Task: estimate the vdW-DF-cx result for monoclinic HfTaNbWC4 (space group Cm, #8).
Answer: volume 11.1 Å^3/atom

Task: estimate the r²SCAN+D3(BJ)-ATM result for orthorhombic CsHO (space group Cmc21, #36).
Answer: volume 18.2 Å^3/atom

Q: What does rVV10 give for RuI3 (space group R-3)?
A: The volume is 32.6 Å^3/atom.

Task: estimate the hybrid DFT (HSE06) result for monoclinic CsAg3Se2 (space group C2/m, #12).
Answer: volume 27.0 Å^3/atom
In the lab, CsAg3Se2 (C2/m) shows a volume of 26.02 Å³/atom (diffraction).

Task: estimate the r²SCAN+D3(BJ)-ATM result for CaAgGa4 (space group C2/m).
Answer: volume 19.4 Å^3/atom

Task: estimate the PET-MAD-S 1.6 (machine-learned potential) result for orthorhombic TaW3Mo8 (space group Immm, #71).
Answer: volume 16.0 Å^3/atom

Task: estimate the PET-OMat-S (machine-learned potential) result for triclinic RuCo4Ag3 (space group P1, #1).
Answer: volume 13.9 Å^3/atom

Q: What does DFT (r2SCAN) give for orthorhombic Cd5Se2Te3 (space group Imm2, #44)?
A: The volume is 32.6 Å^3/atom.

Task: estimate the DFT-PBEsol result for monoclinic TiAgIn (space group C2/m, #12).
Answer: volume 18.0 Å^3/atom

Q: What does PET-OMat-S (machine-learned potential) give for Cu2NiAl3 (space group P4/mmm)?
A: The volume is 12.8 Å^3/atom.

Q: What does HSE06+D3 give for Sb4Te3SeBr4 (space group P3m1)?
A: The volume is 32.7 Å^3/atom.

Q: What does DFT (r2SCAN) give for monoclinic Rb2Li4Ac2BiSb3 (space group Cm, #8)?
A: The volume is 32.6 Å^3/atom.

Q: What does SevenNet-l3i5 (machine-learned potential) give for tetragonal Ru2Co2CuAl5 (space group P4/mmm, #123)?
A: The volume is 12.8 Å^3/atom.

Q: What does hybrid DFT (HSE06) give for monoclinic Ba2Pt2Al3 (space group C2/m, #12)?
A: The volume is 24.0 Å^3/atom.

Task: estimate the DFT (r2SCAN) result for monoclinic Al2SeS2 (space group Cc, #9).
Answer: volume 23.0 Å^3/atom

Q: What does DFT (r2SCAN) give for rhombohedral PbTa2V2O11 (space group R-3m, #166)?
A: The volume is 15.1 Å^3/atom.

Q: What does DFT-PBEsol give for trigonal MgIr2Sn2 (space group P-3m1, #164)?
A: The volume is 18.6 Å^3/atom.

Q: What does PET-OMat-S (machine-learned potential) give for tetragonal Nb2Ir2In (space group P4/mbm, #127)?
A: The volume is 17.8 Å^3/atom.

Task: estimate the MACE-MPA-0 (machine-learned potential) result for orthorhombic Mn2Fe2Ni3 (space group Imm2, #44).
Answer: volume 11.2 Å^3/atom

Task: estimate the PET-OMat-S (machine-learned potential) result for hexagonal ZnMoN2 (space group P63mc, #186).
Answer: volume 10.7 Å^3/atom

Q: What does PET-OMat-S (machine-learned potential) give for tetragonal PtIn5 (space group I4/mcm, #140)?
A: The volume is 24.1 Å^3/atom.

Task: estimate the PET-OMat-S (machine-learned potential) result for rhombohedral Cs2InBiI6 (space group R-3, #148).
Answer: volume 51.7 Å^3/atom

Q: What does DFT-PBEsol give for tetragonal Ti5WRu4 (space group P4/mmm, #123)?
A: The volume is 14.4 Å^3/atom.

Task: estimate the hybrid DFT (HSE06) result for orthorhombic Ca2Pb4Te2Se3S (space group Pmmm, #47).
Answer: volume 30.0 Å^3/atom

Task: estimate the DFT-PBEsol result for monoclinic Sn6Te2Se3 (space group C2, #5).
Answer: volume 27.7 Å^3/atom

Q: What does BEEF-vdW give for hexagonal MgLaAg (space group P-62m, #189)?
A: The volume is 27.0 Å^3/atom.

Task: estimate the MACE-MPA-0 (machine-learned potential) result for cubic MgSc2Ir (space group Fm-3m, #225).
Answer: volume 18.6 Å^3/atom

Task: estimate the Stillinger-Weber (force field) result for orthorhombic Cd5S2Se3 (space group Imm2, #44).
Answer: volume 26.5 Å^3/atom

Q: What does PET-OMAD-S (machine-learned potential) give for CaAg2In (space group Fm-3m)?
A: The volume is 20.7 Å^3/atom.

Q: What does DFT (r2SCAN) give for orthorhombic Mo3Ga4 (space group Immm, #71)?
A: The volume is 15.0 Å^3/atom.

Task: estimate the LAK result for cubic BaWO3 (space group Pm-3m, #221).
Answer: volume 13.6 Å^3/atom

Q: What does PET-OMAD-S (machine-learned potential) give for triclinic Sc4Mo4B5C (space group P1, #1)?
A: The volume is 13.7 Å^3/atom.